Simulation summary

We ran r²SCAN on Ag6Al2Si2O9 (P1) and found that its calculated band-gap energy is 1.1 eV.
When Mn2MoO4 (C2/c) is calculated with r²SCAN+U, the crystal density is 5.24 g/cm3.
When TaCo3B2 (R-3m) is calculated with GGA-PBE, the volume is 10 Å3/atom.
We ran r²SCAN+U+rVV10 on Li3MoCl6 (P31m) and found that its crystal density is 2.48 g/cm3.
When Rb2Pt3O4 (Fmmm) is calculated with HSE, the calculated band-gap energy is 2.5 eV.
We ran r²SCAN on NiTcF6 (P42nm) and found that its calculated band-gap energy is 2.4 eV.
We ran r²SCAN on GdCuAl3 (I4mm) and found that its bulk modulus B0 is 92 GPa.
When MoBeB2 (C2/m) is calculated with GGA-PBE, the crystal density is 6.05 g/cm3, the atomisation energy per atom is 5.70 eV/atom and the N(EF) is 0.35 per eV per atom.
We ran r²SCAN on CuNi6O8 (Immm) and found that its magnetization M is 0.1 μB/atom.
We ran GGA-PBE on Li2EuTe2 (I4/mmm) and found that its maximum local magnetic moment is 6.95 μB, its saturation magnetic polarisation Js is 0.62 T and its ferromagnetic stabilization energy relative to the lowest competing magnetic order is 1 meV per magnetic atom.
When K2GeCl6 (I4/m) is calculated with HSEsol, the magnetization M is 0.0 μB/atom.
We ran HSE on Li2SrP4O12 (C2) and found that its calculated Eg^dir is 7.41 eV and its crystal density is 2.69 g/cm3.
We ran r²SCAN+rVV10 on Na2PdP2 (P21/c) and found that its enthalpy of formation is -0.6 eV/atom.
When RbMnF4 (P4/mbm) is calculated with r²SCAN+U, the volume is 16 Å3/atom. Experiment gives RbMnF4 (P21/c) a volume of 15.33 Å³/atom (293 K, diffraction).
We ran r²SCAN on NaLu2PS2 (R-3m) and found that its r2SCAN-calculated ε_inf is 7.08.
We ran r²SCAN+U on NiFeF6 (Fm-3m) and found that its magnetization M is 0.8 μB/atom.